DFT results

According to DFT (r2SCAN), Pd substituting for Au (5-fold site) in La2Au3AgSi4 [P-4m2] (1 in 12) has a lattice constant a of 4.392 Å, a lattice constant c of 10.21 Å, a mean distance from the doped site to its 5 nearest neighbours of 2.434 Å and a change in volume per atom of -0.498 %. According to DFT (r2SCAN), Y substituting for Sr (8-fold site) in strontium hafnium oxide [Cmcm] (on 1 of 8 sublattice sites) has a lattice constant a of 8.080 Å, a lattice constant b of 8.174 Å, a lattice constant c of 8.228 Å, a mean distance from the doped site to its 8 nearest neighbours of 2.591 Å and a change in volume per atom of -0.702 %. According to DFT (r2SCAN), Sb substituting for Sn in Cs2SnCl3Br [I4mm] (1 in 5) has a lattice constant a of 5.583 Å, a lattice constant c of 17.64 Å, a mean distance from the doped site to its 6 nearest neighbours of 2.825 Å and a change in volume per atom of 0.309 %. At the hybrid DFT (HSE06) level, Ni substituting for vanadium in high-pressure δ-divanadium pentoxide (on 1 of 8 sublattice sites) shows a lattice constant a of 11.76 Å, a lattice constant b of 4.649 Å, a lattice constant c of 5.281 Å, a mean distance from the doped site to its 3 nearest neighbours of 1.838 Å and a change in volume per atom of -2.046 %. According to DFT-PBEsol, Sb substituting for Ni (6-fold site) in Ni2Mo3O8 [P63mc] (1 in 4) (remark: doubtful: the cells may differ in a second way, such as a distortion that only some of them made, so their differences needn't come from the stated change) has a lattice constant a of 5.727 Å, a lattice constant c of 10.65 Å, a mean distance from the doped site to its 6 nearest neighbours of 2.324 Å and a change in volume per atom of 9.535 %. According to DFT (r2SCAN), Ti10Ge3Si3 [P-62m] has a lattice constant a of 7.496 Å and a lattice constant c of 5.154 Å. According to DFT (r2SCAN), N substituting for C (next to 3 Ta and 3 W) in Mo₂WTaC₄ [P3m1] (on 1 of 16 sublattice sites) has a lattice constant a of 2.935 Å, a lattice constant c of 11.36 Å, a mean distance from the doped site to its 6 nearest neighbours of 2.227 Å and a change in volume per atom of -0.349 %. At the DFT (r2SCAN) level, YPo [Fm3̄m] shows a lattice constant a of 6.336 Å. As measured, YPo (Fm-3m) has a = 6.251 Å (X-ray diffraction).